Computed values

When triclinic Ag₂HgZrS₂TeSe (space group P1) is calculated with HSE06 hybrid DFT, the V/N is 28 Å³/atom. We ran DFT-LDA on tetragonal Li₃GaI₄ (space group I4/mmm) and found that its V/N is 27 Å³/atom. When Ga3B2NAs4 (space group R3m) is calculated with MACE-MPA-0 (machine-learned potential), the V/N is 17 Å³/atom. We ran PET-OMat-S (machine-learned potential) on monoclinic ordered Ba₀.₇₅Sr₀.₂₅IBr (space group Pm) and found that its V/N is 38 Å³/atom. When PdSn2 (space group Fm-3m) is calculated with DFT (PBEsol), the V/N is 22 Å³/atom. Experimentally, PdSn2 (I41/acd) has a volume of 21.37 Å³/atom (diffraction). We ran DFT (PBEsol) on rhombohedral ordered Si₀.₅Ge₀.₅ (space group R3) (at a pressure of 2.5 GPa) and found that its V/N is 19 Å³/atom. We ran r2SCAN+D3(BJ)-ATM on trigonal Ti₃SO₅ (space group P31m) and found that its V/N is 14 Å³/atom. We ran DFT (PBEsol) on RbKMg2Sb2 (space group P4mm) and found that its V/N is 32 Å³/atom. We ran BLYP on rhombohedral Mg₂NF (space group R3̄m) and found that its V/N is 12 Å³/atom. Experiment gives Mg2NF (I41/amd) a volume of 11.00 Å³/atom (diffraction). When tetragonal HfPtPd₂ (space group P4/mmm) is calculated with DFT-LDA, the V/N is 15 Å³/atom. We ran r2SCAN+rVV10 on monoclinic FeC₂N₂S₂ (space group C2/m) (remark: not the ground state) and found that its V/N is 16 Å³/atom. In experiments on FeC2N2S2 (C2/m), the volume is 16.92 Å³/atom (10 K, diffraction). We ran r2SCAN+rVV10 on orthorhombic HfVW₂ (space group Cmmm) and found that its V/N is 16 Å³/atom. We ran HSE06 hybrid DFT on Zr2TiSiO8 (space group Imm2) and found that its V/N is 11 Å³/atom. We ran r2SCAN meta-GGA on Mg3Zn2Te5 (space group I-4m2) (+0.75% uniaxial strain along [001]) and found that its V/N is 32 Å³/atom. When Hf2PdSb3 (space group P-4m2) is calculated with HISS, the V/N is 22 Å³/atom. When tetragonal TaPd (space group P4/nmm) (+3% (001) biaxial strain) is calculated with vdW-DF3-opt1, the V/N is 17 Å³/atom. We ran DFT (PBEsol) on Na3InI2Cl4 (space group P-1) (+2% biaxial strain in the (001) plane) and found that its V/N is 30 Å³/atom. When monoclinic sodium hydrosulfide (space group P2₁/m) is calculated with WC, the V/N is 17 Å³/atom. We ran DFT (PBEsol) on monoclinic Ag₂CdSnS₄ (space group Pm) (ε_[100] = +3%, uniaxial) and found that its V/N is 24 Å³/atom. When rhombohedral YZnSbO (space group R3̄m) is calculated with rMS-RPBEl, the V/N is 20 Å³/atom. We ran r2SCAN meta-GGA on C40 tungsten disilicide (ε_[11̄00] = -1%, uniaxial) and found that its V/N is 13 Å³/atom. Experiment gives unstrained WSi2 (I4/mmm) a volume of 13.48 Å³/atom (diffraction). When orthorhombic TaW₃N₄ (space group Cmm2) is calculated with r2SCAN meta-GGA, the V/N is 10 Å³/atom. When Cd4ZnS5 (space group I-4m2) is calculated with DFT-LDA, the V/N is 23 Å³/atom. When B19 TiPt is calculated with rMS-RPBEl, the V/N is 15 Å³/atom. Experimentally, TiPt (Pm-3m) has a volume of 16.26 Å³/atom (diffraction).